Computed values

compound; space group; case; measured; method; remark; result
TaRuGe (11-20); P-6m2, #187; 8.5 Å thick layer; -; PET-OMAD-S (machine-learned potential); -; surface energy γ 2.35 J/m^2
Mn2FeCo2Ni7; P4mm; Cu substituting for Mn (next to 12 Ni), 1 in 8; -; PBEsol; -; "unit cell dimension a 3.491 Å; unit cell dimension c 10.48 Å; average distance from the dopant site to its 12 nearest neighbors 2.475 Å; lattice volume change on a per-atom basis -0.212 %"
Pt4Ni5; -; slab model of the (100) surface, ~8 Å slab cut parallel to {110} of the cubic parent structure, with Co occupying the outermost Ni sites; -; PBEsol; -; "nearest-neighbor distance averaged over all atoms 2.444 Å; distance between the outermost atomic planes 6.554 Å; substituent–host nearest-neighbor distance in the film 2.367 Å"
TaAgS2 (10-10); P63/mmc, #194; 11.4 Å thick layer; -; HISS+SOC; -; vacuum work function 4.51 eV
KCaBrI2; P21/m; (100) surface, 17.5 Å film; -; HISS+SOC; -; EA 1.91 eV
Cu3Sn; P63/mmc; -; -; r2SCAN; -; "unit cell dimension a 5.529 Å; unit cell dimension c 4.257 Å"
Mn8N (111); Fm-3m, #225; 4.1 Å thick layer; -; PBEsol; doubtful; "nearest-neighbor distance averaged over all atoms 1.944 Å; film thickness t from the outermost nuclear positions 1.912 Å; minimum interatomic distance 1.836 Å"
ZrPt5As; P4/mmm, #123; neutral platinum interstitial, 28-site supercell, all Δμ = 0 relative to the elemental phases; -; HSE06; doubtful: it includes the strain energy of another functional's geometry; formation energy E_f 2.18 eV
Ti4N3; Cmmm, #65; molybdenum replacing titanium (5-fold site), substitution level 1/16; -; PET-OMAD-S (machine-learned potential); -; substitutional energy 2.58 eV
SnPbGe6Se6Te2; Pm; -; -; PBEsol; -; "mean bond length at the Sn site for 3-fold coordination 2.821 Å; mean bond length at the Pb site for 3-fold coordination 2.914 Å"
PuMn2Si2 (100); I4/mmm, #139; 5.7 Å thick layer; -; PBEsol; doubtful; surface energy γ 2.21 J/m^2
MnCuSn2S6; Pm; -; -; vdW-DF; -; "density of states N(E) averaged over approximately E_F ± 0.4 eV 0.278 states/eV per atom; spin polarization near the Fermi level 14.74 %; highest spin moment of any atom 3.923 μ_B"
epsilon-nickel nitride; -; platinum replacing nickel, substitution level 1/18; -; PBEsol+DMFT; -; "maximum PM-phase persistent d-shell moment 0.106 μ_B; largest equal-time local magnetic moment of any d shell 1.077 μ_B"
MnFe14Ga; Cmmm, #65; neutral iron vacancy defect (site 3 of 6), 32-site supercell, all Δμ = 0 relative to the elemental phases; -; r²SCAN+rVV10; doubtful: it includes the strain energy of another functional's geometry; formation energy E_f 1.64 eV
Sr3SSe2; P-3m1; (11-20) surface, 6.5 Å film; -; HSE06; -; EA 2.27 eV
La5In3; C2/c, #15; neutral lanthanum-on-indium antisite (next to 2 In and 8 La), 32-atom supercell, La-rich conditions; -; PBEsol; -; formation energy E_f -0.10 eV
YNiGe3; Cmmm; (100) surface, 8.1 Å film; bulk YNiGe3 (Cmmm): band gap 0 eV (a metal, no gap); HSE06; -; calculated energy band gap 0.00 eV
Sc2NbB6; P6/mmm; -; -; r2SCAN; -; formation energy per atom -0.95 eV per atom
Be2Zr (10-11); P6/mmm, #191; 9.2 Å thick layer; -; PBEsol; doubtful: the cells may differ in a second way, such as a distortion that only some of them made, so their differences needn't come from the stated change; surface energy γ 1.89 J/m^2
TaNb3Cr4B8; Cm, #8; -; -; PBEsol; -; volume per atom 9.7 A^3/atom
CaPdAg; Imma; -; -; PBEsol; -; calculated energy band gap 0.00 eV
Rb2Ag4S3; C2/m, #12; bromine replacing sulfur (site 3 of 3), substitution level 1/12; -; PBEsol; -; substitutional energy -0.11 eV
In2GaP2Sb (100); I-4m2, #119; 8.4 Å thick layer; -; HSE06; -; calculated E_g (direct) 1.145 eV
ZrS2Br2; -; antimony replacing sulfur (site 1 of 2) in a sheet, dopant: Sb, 25%; -; PBEsol; doubtful; EA 5.21 eV
Mg2PdAu8; C2/m, #12; -; -; PBEsol; -; θ_D from elastic constants 209.5 K
LaIrAl; Pnma; -; -; r2SCAN; -; density of states N(E) averaged over approximately E_F ± 0.4 eV 0.567 states/eV per atom
IrSnS4; C2/m, #12; 2D form, 1-layer; -; r²SCAN+D3(BJ); -; vacuum work function 6.51 eV
RuSnPb; Ima2, #46; -; -; r²SCAN+rVV10; -; formation energy per atom 0.05 eV per atom
Nb2S; C2/m, #12; selenium replacing sulfur (site 1 of 2), substitution level 1/12; -; PBEsol; -; substitutional energy 0.61 eV
Pd8Au (100); I4/mmm, #139; 12.4 Å thick layer; -; WC; doubtful; density of states N(E) averaged over approximately E_F ± 0.2 eV 2.159 states/eV per atom
GdPt2Ge2; P4/nmm, #129; neutral platinum vacancy defect (4-fold site), 30-atom host supercell; -; TM; -; "density of states N(E) averaged over approximately E_F ± 0.4 eV 0.556 states/eV per atom; spin polarization near the Fermi level -13.73 %; net magnetic moment of the simulation cell (spin only) 42.99 μ_B; highest spin moment of any atom 6.794 μ_B"
Li2HgSiSe4 (100); I-42m, #121; 5.7 Å thick layer; -; LDA; -; ionization potential (IP) 5.17 eV